Calculated properties

We ran PBEsol on La₂CoHfO₆ (#123) and found that its V/N is 12.4 Å³ per atom. When InAlAs2 (P-6m2) is calculated with PBEsol, the V/N is 24.6 Å³ per atom. When Mg₃InAlO₆ (#160) is calculated with SevenNet-0 (machine-learned potential), the V/N is 12.3 Å³ per atom. When ScBiSe2Te (R3m) is calculated with PET-OMat-S+D3(BJ) (machine-learned potential), the V/N is 27.1 Å³ per atom. When Hf₃VCN₃ (#107) is calculated with PBEsol (remark: doubtful), the V/N is 11.0 Å³ per atom. We ran PBEsol on AgNiAl3 (P3m1) and found that its V/N is 15.3 Å³ per atom. We ran PBE on LuPrSn₆ (#123) (+1.6% equibiaxial strain in (001)) and found that its V/N is 26.6 Å³ per atom. When indium sesquioxide (#160) is calculated with PBE+D3, the V/N is 14.0 Å³ per atom. Experiment gives In2O3 (R-3c) a volume of 12.61 Å³/atom (diffraction). When Cd₄SeTe₃ (#6) is calculated with r²SCAN, the V/N is 33.6 Å³ per atom. We ran Tersoff (force field) on Ge₅Si₁₁ (#6) (-0.5% equibiaxial strain in (001)) and found that its V/N is 20.6 Å³ per atom. We ran WC on TiMoCoAl (#47) (+3% equibiaxial strain in (010)) and found that its V/N is 14.1 Å³ per atom. We ran r²SCAN on stannic oxide (#154) and found that its V/N is 16.7 Å³ per atom. Experimentally, SnO2 (P42/mnm) has a volume of 11.92 Å³/atom (diffraction). When wurtzite beryllium sulphide is calculated with PBE+D2, the V/N is 14.3 Å³ per atom. When D022 tantalum trialuminide is calculated with r²SCAN+rVV10, the V/N is 15.6 Å³ per atom. Experimentally, TaAl3 (I4/mmm) has a volume of 15.75 Å³/atom (293 K, diffraction). When Hg₃S₂Se (#164) is calculated with PBE, the V/N is 22.7 Å³ per atom. When copper aluminum telluride (#166) is calculated with PBEsol, the V/N is 21.7 Å³ per atom. We ran r²SCAN on vacancy-ordered double perovskite caesium hafnium iodide (+1% equibiaxial strain in (110)) and found that its V/N is 46.3 Å³ per atom. When unstrained Cs2HfI6 (Fm-3m) is measured, the volume is 43.46 Å³/atom (diffraction). We ran PBEsol on LiSbZr₂Se₆ (#25) (pressurized to 2 GPa) and found that its V/N is 27.1 Å³ per atom. We ran PBEsol on indium(III) nitride (+3% equibiaxial strain in (101̄0)) and found that its V/N is 16.0 Å³ per atom. In experiments on unstrained InN (P63mc), the volume is 15.39 Å³/atom (diffraction). When ScGaAlN₃ (#44) is calculated with MACE-MPA-0 (machine-learned potential), the V/N is 10.0 Å³ per atom. We ran PBE on ZrHfN₂ (#123) and found that its V/N is 11.9 Å³ per atom. When Cr2VAs2I2 (C2/m) (+2% biaxial strain in the (001) plane) is calculated with PBEsol, the V/N is 22.7 Å³ per atom. We ran r²SCAN on Si₈C₇Ge (#6) (under uniaxial strain of -2.4% in the [001] direction) and found that its V/N is 11.2 Å³ per atom. When KLaHfTiO₆ (#216) is calculated with LAK, the V/N is 13.1 Å³ per atom.